Calculated properties

trigonal AlMg2Sm3 [P-3m1], (01-14) surface / r2SCAN / work function Φ 3.15 eV
trigonal In2Te [P-3m1] / r2SCAN / theoretical density 6.35 g/cm3 / signed distance to the hull of all other phases (positive above) 39 meV per atom / cohesive energy E_c 2.64 eV/atom / density of states at the Fermi energy 0.29 per eV per atom [lab value: In2Te (phase not stated): density 6.47 g/cm³]
monoclinic Ba2CrO4 [P2_1/c] / r2SCAN / incompressibility 65 GPa
GaAl2N3 [Cm] / GW (G0W0 from HSE06) / calculated band gap E_g 5.54 eV [lab value: GaAl2N3 (alloy, P63mc): band gap 4.87 eV (film, optical transmittance and reflectance)]
Lu2Se2S [Immm] / G0W0 from r2SCAN (with r2SCAN's spin-orbit coupling added) / calculated E_g^dir (G0W0+SOC) 2.70 eV / calculated energy of the minimum direct gap above E_g in G₀W₀ with SO coupling 0.54 eV
monoclinic As3PSi2Zn2 [C2] / an optimally tuned hybrid (PBE-based, with a spin-orbit correction) / calculated E_g^dir − E_g (optimally tuned hybrid) 0.00 eV
orthorhombic CoPtTi [Pmmn] / r2SCAN / incompressibility 187 GPa
tetragonal AlSb2Ti4 [I4/mcm] / r2SCAN+DMFT at 600 K with a fixed double counting, paramagnetic / DMFT gap in the paramagnetic phase 0.0 eV / mass enhancement m*/m from DFT+DMFT 1.37 / γ_DMFT per f.u. 32.6 mJ/(mol K²) / maximum instantaneous local moment along a single axis (DMFT) 1.66 Bohr magnetons / largest long-lived local moment of the paramagnet along a single axis from dynamical mean-field theory 0.37 Bohr magnetons
tetragonal AsBeCaF [P4/nmm] / r2SCAN / net spin moment 0.00 μB/atom
rhombohedral ordered Sr0.2Ca0.8O [R-3m] / r2SCAN / incompressibility 111 GPa
InGeTe3 [R-3] / r2SCAN+rVV10 / theoretical density 5.95 g/cm3 / signed distance to the hull of all other phases (positive above) -26 meV per atom / cohesive energy E_c 3.11 eV/atom
hexagonal Fe3Ge / r2SCAN / incompressibility 141 GPa
CaPbN2 [P-4m2], no spin / r2SCAN / E_form -0.04 eV/atom
orthorhombic ordered Sc0.25Al0.75N [Amm2], (100) surface / r2SCAN / surface energy per unit area 1.92 J/m2
Sr2SnS5 [P21212], (101) surface / r2SCAN / surface energy per unit area 0.58 J/m2
testibiopalladite (PdSbTe) / PBEsol / shear modulus 37 GPa / elastic modulus (E) 98 GPa
rhombohedral AgAlZn2 [R-3m] / r2SCAN / E_form 0.00 eV/atom
orthorhombic BaMg2S3 [Cmcm] / HSE06 / calculated band gap E_g 3.78 eV
tetragonal LaNNi [P4_2/mmc] / PBEsol+DMFT at 600 K with a fixed double counting, paramagnetic / DMFT gap in the paramagnetic phase 0.0 eV / mass enhancement m*/m from DFT+DMFT 1.29 / γ_DMFT per f.u. 2.9 mJ/(mol K²) / maximum instantaneous local moment along a single axis (DMFT) 1.05 Bohr magnetons / largest long-lived local moment of the paramagnet along a single axis from dynamical mean-field theory 0.08 Bohr magnetons
hexagonal Li2O2 [P6_3/mmc] / HSE06 / calculated minimum direct band gap 4.69 eV / theoretical density 2.38 g/cm3 / signed distance to the hull of all other phases (positive above) -5 meV per atom [lab value: optical gap 3.0 eV (powder, 295 K, UV/Vis diffuse reflectance), density 2.31 g/cm³ (hexagonal, 298 K)]
monoclinic CaO6V2 [C2/m], (110) surface / r2SCAN / surface energy per unit area 0.58 J/m2
hexagonal Bi3CuTi5 [P6_3/mcm] / r2SCAN / theoretical density 9.18 g/cm3 / signed distance to the hull of all other phases (positive above) 16 meV per atom / cohesive energy E_c 4.01 eV/atom / density of states at the Fermi energy 0.55 per eV per atom
La3Ge [P42/n], (130) surface / PBEsol / surface energy per unit area 0.92 J/m2
TiV2O4 [Fd-3m] / PBE0 / maximum on-site magnetic moment 2.15 Bohr magnetons / magnetization 0.00 T / energy gain of the FM state over the most stable alternative spin configuration -233 meV per magnetic atom
orthorhombic AlBeNa3O8Si2 [P2_12_12], ion: Na, by: vacancy, directions: 1 / a learned potential (on structures that it relaxed and DFT didn't) / Na vacancy migration barrier along the lowest-energy path (machine-learning potential) 0.62 eV
tetragonal Cd2Hg2Te5Zn [I-4m2], (001) surface / r2SCAN+rVV10 (remark: may be polar) / surface energy per unit area 1.06 J/m2
tetragonal CdMg2S4Zn [I-42m] / r2SCAN+rVV10 / shear modulus 22 GPa / elastic modulus (E) 59 GPa
tetragonal HoSiTi [P4/nmm] / r2SCAN (remark: 4f moments left out) / net spin moment 0.16 μB/atom
chalcopyrite CdSnP2 [I-42d] / the RPA on the bulk modulus (on r2SCAN's orbitals) / bulk modulus in the random-phase approximation 69.3 GPa
rhombohedral F6MgMo [R-3] / r2SCAN+U / shear modulus 26 GPa / elastic modulus (E) 55 GPa
emplectite BiCuS2 / r2SCAN+rVV10 / average volume per atom 21.6 A^3/atom [lab value: volume 21.81 Å³/atom (diffraction)]
tetragonal ordered CdTe0.2S0.8 [I-4m2] / r2SCAN+rVV10 / E_form -0.71 eV/atom